At the PBEsol level, CdGa4Sb4Se in R3m shows an isotropic shear modulus μ (Hill approximation) of 27.55 GPa, a Hill Young's modulus E$_H$ of 70.05 GPa, a stiffness matrix element C11 of 92.73 GPa, a stiffness matrix element C12 of 32.09 GPa, a stiffness matrix element C13 of 27.29 GPa and a stiffness matrix element C33 of 101.1 GPa. At the r2SCAN+D3(BJ)-ATM level, YScAl2N4 in P4mm (remark: doubtful) shows an effective mass of electrons of 0.28 m_e. At the HLE17 level, GaAl3SbAs3 in R3m shows an effective mass of electrons of 0.10 m_e. At the r2SCAN50 level, CdMg$_4$S$_2$Se$_3$ in R3m shows an average volume per atom of 24.9 Å^3/atom. According to HSE06, pyrite-type GeN$_2$ in Pa$\bar{3}$ has a computed energy gap of 3.88 eV. According to LDA, Cs$_2$SeF$_2$Cl$_4$ in I4/mmm (+1.5% uniaxial strain along [110]) has a strain energy of 0.361 meV/atom and a uniaxial tensile stress (negative in compression) of 0.329 GPa. According to HSE06, B2 CoGa in Pm-3m (+2.25% shear strain between [001] and [110]) has a DOS within ~0.2 eV of E$_F$ of 0.277 states/eV per atom, an average Fermi velocity of 4.134 10⁵ m/s, a strain energy of 2.023 meV/atom and a σ$_{shear}$ of 2.637 GPa. At the PBEsol level, Sc2GaAl2N5 in R-3m shows a Debye temperature from elastic constants of 892.5 K. At the LDA level, Mo in Im-3m (-1% uniaxial strain along [110]) shows a computed energy gap of 0.00 eV. As measured, unstrained Mo (Im-3m) has a band gap of 0 eV (a metal, no gap). According to PBEsol, ordered Al$_{0.25}$In$_{0.75}$Te in I422 has a heat of formation of -0.14 eV per atom. At the AM05 level, MnPt$_5$ in Cmmm shows a DOS within ~0.2 eV of E$_F$ of 1.087 states/eV per atom, a spin polarization near the Fermi level of 21.26 % and a maximum local spin moment of 3.685 μB. At the r2SCAN+SOC level, NbRuAl in Cmcm shows a DOS within ~0.2 eV of E$_F$ of 0.427 states/eV per atom. At the MACE-MPA-0 (machine-learned potential) level, CsMgN$_3$O$_6$ in R3 shows an isotropic shear modulus μ (Hill approximation) of 13.33 GPa, a Hill Young's modulus E$_H$ of 34.99 GPa, a stiffness matrix element C11 of 53.31 GPa, a stiffness matrix element C12 of 18.64 GPa, a stiffness matrix element C13 of 20.87 GPa and a stiffness matrix element C33 of 52.13 GPa. According to PBEsol+DMFT, MoPt$_3$ in P6$_3$/mmc has a maximum dynamically screened moment of a d shell in the paramagnetic state of 0.216 μB, a maximum instantaneous local moment of a d shell of 1.800 μB and a quasiparticle mass enhancement of 1.118. According to PBEsol, Ba4Zr3PbO12 in Im-3m (+0.8% uniaxial strain along [111]) has a lowest zone-centre optic mode frequency (negative when imaginary) of -41.70 cm-1. At the LDA level, zirconium monogermanide (ZrGe) in P6$_3$/mmc shows a computed energy gap of 0.00 eV. Experimentally, ZrGe (Pnma) has a band gap of 0 eV (metallic, no gap). At the SevenNet-l3i5 (machine-learned potential) level, ordered Zr$_{0.5}$Ti$_{0.5}$Si in Amm2 shows an average volume per atom of 16.5 Å^3/atom. According to PBE0, Ag$_2$MgSnCl$_6$ in R3 has a computed direct band gap of 5.136 eV, an isotropic shear modulus μ (Hill approximation) of 9.09 GPa, a Hill Young's modulus E$_H$ of 25.23 GPa, a stiffness matrix element C11 of 54.75 GPa, a stiffness matrix element C12 of 33.02 GPa and a stiffness matrix element C13 of 30.68 GPa. According to r2SCAN, CdZn$_2$HgSeTe$_3$ in Cm (+1% biaxial strain in the (001) plane) (remark: without LO-TO splitting) has a highest optical phonon frequency at Γ of 179 cm-1. At the r2SCAN level, MgZn$_3$Se$_2$Te$_2$ in P3m1 shows a direction-averaged hole mass m$_h$ (harmonic mean) of 0.349 m_e. According to r2SCAN, Ta$_3$Pd$_2$Zn in P4mm (on the lattice of Zr3Pd2Zn) has a ⟨d$_{NN}$⟩ of 2.802 Å and a mean first-shell distance ⟨R⟩ for the Ta site of 3.082 Å. At the PBEsol level, PrMnSi in P4/nmm shows an average volume per atom of 18.0 Å^3/atom. At the HSE06+D3(BJ) level, Hf$_2$TiSe$_5$S in Cm shows a computed energy gap of 0.75 eV. According to r2SCAN+D3(BJ)-ATM, SrSc$_2$S$_4$ in I422 (on the lattice of SrAl2S4) (remark: without LO-TO splitting) has a highest optical phonon frequency at Γ of 475 cm-1.